{"formula": "rhombohedral Al4BP5", "sg": "R3m", "xc": "HSE12", "volume [Å³/atom]": 18.7}
{"formula": "C10H3Br2Cl2IN2", "sg": "P1", "xc": "r2SCAN+D3(BJ)", "volume [Å³/atom]": 16.6, "experiment": "volume 16.71 Å³/atom (110 K, diffraction)"}
{"formula": "Nb", "sg": "Im-3m", "case": "-2% uniaxial strain along [001]", "xc": "BEEF-vdW", "volume [Å³/atom]": 18.1, "experiment": "unstrained Nb (Im-3m): volume 18.56 Å³/atom (diffraction)"}
{"formula": "montroydite (HgO)", "sg": "Pnma", "case": "-1.6% uniaxial strain along [010]", "xc": "rev-vdW-DF2", "volume [Å³/atom]": 16.5, "experiment": "unstrained HgO (Pnma): volume 16.07 Å³/atom (diffraction)"}
{"formula": "SrO", "sg": "Pm-3m", "case": "at 5 GPa", "xc": "rigid-ion Morse (force field)", "volume [Å³/atom]": 14.2, "experiment": "SrO (Fm-3m) at ambient pressure: volume 17.01 Å³/atom (diffraction)"}
{"formula": "Sr2NiCu", "sg": "P63/mmc", "xc": "DFT-PBEsol", "volume [Å³/atom]": 28.8}
{"formula": "orthorhombic Li2RuO3", "sg": "Immm", "xc": "MACE-MPA-0 (machine-learned potential)", "volume [Å³/atom]": 9.1}
{"formula": "tetragonal Cs2CrClBr5", "sg": "I4mm", "case": "without spin polarization", "xc": "DFT-r2SCAN", "volume [Å³/atom]": 33.2}
{"formula": "triclinic Zr3TiTa6Si8", "sg": "P1", "xc": "MACE-MPA-0 (machine-learned potential)", "volume [Å³/atom]": 16.6}
{"formula": "tetragonal Rh3Ag2In", "sg": "P4/mmm", "xc": "DFT-r2SCAN", "volume [Å³/atom]": 15.9}
{"formula": "Co3Pd", "sg": "P-6m2", "xc": "SevenNet-0 (machine-learned potential)", "volume [Å³/atom]": 12.3}
{"formula": "tetragonal ordered GaAs0.25Sb0.75", "sg": "I-42m", "xc": "optB88-vdW", "volume [Å³/atom]": 28.2}